Volume: theory against experiment

C4H14N2O10Te2V2 (P-1). Experiment gives 10.01 Å³/atom (100 K, diffraction). Calculations give 9.66 Å³/atom with r2SCAN+U+rVV10.

P2Te4O13 (P21/c). In the lab it is 13.76 Å³/atom (diffraction). Calculations give 13.76 Å³/atom with r2SCAN+D4 and 13.66 Å³/atom with r2SCAN+rVV10.

CaB3O3(OH)5·H2O (P-1). Experiment gives 8.74 Å³/atom (diffraction). Calculations give 8.36 Å³/atom with r2SCAN+rVV10.

CsNdP4O12 (P21/c). In the lab it is 14.13 Å³/atom (diffraction). Calculations give 14.29 Å³/atom with r²SCAN.